{"formula": "hauerite (MnS2)", "sg": "Pa-3", "experimental value": "formation enthalpy = -224 kJ/mol, or -0.774 eV/atom (298 K)", "xc": "DFT (PBEsol)", "formation enthalpy [eV/atom]": -0.57}
{"formula": "HfRh", "sg": "Pm-3m", "experimental value": "volume = 16.80 Å³/atom (diffraction)", "xc": "r²SCAN0", "mean atomic volume [Å³ per atom]": 17.4}
{"formula": "CeN", "sg": "Fm-3m", "xc": "r²SCAN0", "remark": "in its own antiferromagnetic order", "net magnetization [μ_B/atom]": 0.00}
{"formula": "Cu₃N (copper nitride)", "sg": "Pm3̄m", "xc": "BEEF-vdW", "remark": "the highest polar mode's", "long-wavelength transverse optical (TO) phonon frequency [cm⁻¹]": 601}
{"formula": "DyFeO3", "sg": "Pnma", "experimental value": "a = 5.596, b = 7.629, c = 5.301 Å (293 K, diffraction, on the paper's own axes)", "xc": "PBE+D3", "a-axis lattice constant [angstrom]": 5.634, "length of lattice vector b [angstrom]": 7.576, "cell length c [angstrom]": 5.247}
{"formula": "Cu3SbSe3", "sg": "Pnma", "experimental value": "formation enthalpy = -164 kJ/mol (298 K, EMF)", "xc": "r²SCAN+rVV10", "formation enthalpy [eV/atom]": -0.17}
{"formula": "CaZnOS (calcium zinc oxysulfide)", "sg": "P6₃mc", "experimental value": "a = 3.757, c = 11.404 Å", "xc": "DFT (r2SCAN)", "a-axis lattice constant [angstrom]": 3.750, "cell length c [angstrom]": 11.333}
{"formula": "K₂Mo₃O₁₀ (potassium trimolybdate)", "sg": "C2/c", "xc": "BLYP", "optical permittivity ε_opt": 2.97}
{"formula": "IrS₂ (iridium disulfide)", "sg": "Pnma", "experimental value": "optical gap = 0.9 eV (300 K, direct)", "xc": "PBE0", "calculated bandgap energy [eV]": 2.09}
{"formula": "AlSb (aluminum antimonide)", "case": "based on the r²SCAN-rVV10 crystal structure", "experimental value": "band gap = 1.6 eV (sphalerite, 298 K)", "xc": "mBJ", "calculated bandgap energy [eV]": 1.77}
{"formula": "GaZr₂", "sg": "I4/mcm", "experimental value": "formation enthalpy = -160 kJ/mol (give or take 0.022, by direct synthesis calorimetry)", "xc": "LAK", "formation enthalpy [eV/atom]": -0.53}
{"formula": "1T-zirconium disulfide", "experimental value": "static permittivity = 34.5 (CdI2 type, in the basal plane, 298 K, from oscillator fit to reflectance, infrared reflectance)", "xc": "hybrid DFT (HSE06)", "ε(0)": 25.6}